DFT results

[PBE0@PBE] BiSbSeTe₂ in R3m, no. 160: computed bandgap = 0.35 eV
[r2SCAN+D3(BJ)] GeSSe in P3m1, no. 156, sheet, 2-layer (remark: doubtful): E_vac − E_VBM = 6.30 eV
[DFT (LDA)] vanadium(III) bromide in R3̄, no. 148, sheet, 1L nanosheet: total magnetic moment per atom = 0.50 μB/atom
[DFT (PBEsol)] hexagonal lanthanum oxide in P3̄m1, no. 164, F(O) (6-fold site), 5.56% F-doped, under -1% (0001) epitaxial strain: a-axis lattice constant = 3.866 Å, cell length c = 6.138 Å, mean distance between the dopant and its 6 nearest neighbours = 2.787 Å, relative change in mean atomic volume = 0.108 %
[DFT (PBE)] ordered Al₀.₇₅Ga₀.₂₅N in Pm3̄m, no. 221, neutral Ga(Al), supercell of 32 atoms: computed maximum gap around the Fermi energy = 1.816 eV, computed energy separation between the highest filled and lowest empty states = 1.816 eV; vs lab value: Al0.75Ga0.25N (alloy, wurtzite, P63mc): band gap 5.25 eV (film, 300 K, deep-UV photoluminescence)
[PET-OMat-S (machine-learned potential)] cubic zinc sulfide, neutral V(S), 32-atom host supercell, Zn-rich regime: formation energy E_f = 2.05 eV
[DFT (PBEsol)] diniobium carbide (112̄0) in P3̄m1, no. 164, d_slab = 6.2 Å: mean NN distance = 2.098 Å, film thickness measured between the outermost atomic centers = 4.521 Å, min. internuclear distance = 2.062 Å
[MACE-MPA-0 (machine-learned potential)] Ta₃Mo₃Al₂C₄ in P3m1, no. 156: elastic modulus C44 = 134.3 GPa
[DFT (LDA)] VPtSSe₃ in Pm, no. 6 (remark: doubtful): electronic DOS in a window of about ±0.2 eV centered on the Fermi energy = 0.467 states/eV per atom, electron spin polarization in an energy window around E_F = 47.20 %
[DFT (r2SCAN)] tungsten trioxide in Pm3̄m, no. 221, N(O), 16.7% N doping: a-axis lattice constant = 3.836 Å, mean distance between the dopant and its 2 nearest neighbours = 1.953 Å, relative change in mean atomic volume = 2.253 %
[DFT (r2SCAN)] Ga3Al2AsSb4 in Imm2: computed bandgap = 0.67 eV
[r2SCAN+rVV10] PtSeTe in P3m1, no. 156, As(Se), 1-in-9 replacement (remark: doubtful): electronic DOS in a window of about ±0.4 eV centered on the Fermi energy = 0.272 states/eV per atom
[revPBE] CuIr in P4/mmm: out-of-plane (c-axis) ρλ product = 6.082 10⁻¹⁶ Ω m²
[DFT (PBE)] LuYNi₂In in Amm2, no. 38 (remark: doubtful: it includes the strain energy of another functional's geometry): heat of formation = -0.50 eV per atom
[PBE+D3(BJ)] HfTiSe4 in C2/m, sheet, 3 layers: mean NN distance = 2.583 Å, separation of the outermost nuclei along the surface normal = 15.22 Å, avg. interlayer spacing = 6.008 Å
[PBE0] Sc₃InAlGaN₆ in Cm, no. 8: computed bandgap = 3.16 eV
[DFT (LDA)] LiSc₂Pt (110) in Fm3̄m, no. 225, d_slab = 4.6 Å: electronic DOS in a window of about ±0.2 eV centered on the Fermi energy = 1.376 states/eV per atom
[rSCAN] boron nitride (110) in F4̄3m, no. 216, d_slab = 12.7 Å: EA = 3.88 eV; vs lab value: BN (cubic, F-43m): electron affinity -0.3 eV
[DFT (r2SCAN)] Fe₂CoPt₂Mn₃ in C2/m, no. 12: electronic DOS in a window of about ±0.4 eV centered on the Fermi energy = 0.678 states/eV per atom, electron spin polarization in an energy window around E_F = -50.28 %, largest local magnetic moment (spin contribution) = 3.703 μB
[DFT (LDA)] HfTa₃Se₅O₃ in Pmm2, no. 25: electronic DOS in a window of about ±0.4 eV centered on the Fermi energy = 0.292 states/eV per atom
[revTPSS] antifluorite lithium sulfide in Fm3̄m, no. 225, Cl(S), 7.69% Cl doping: computed maximum gap around the Fermi energy = 3.415 eV, computed energy separation between the highest filled and lowest empty states = 0.000 eV
[r2SCAN+rVV10] Y₂Ni₂Ge (100) in Immm, no. 71, d_slab = 4.1 Å: work function φ = 3.31 eV
[DFT (PBE)] GeSiCSn (112̄0) in P3m1, no. 156, d_slab = 5.6 Å: electronic DOS in a window of about ±0.2 eV centered on the Fermi energy = 0.333 states/eV per atom
[DFT (PBE)] Sr2PbO4-type cadmium stannate (010), d_slab = 9.9 Å (remark: doubtful: it includes the strain energy of another functional's geometry): γ_surf = 1.04 J/m²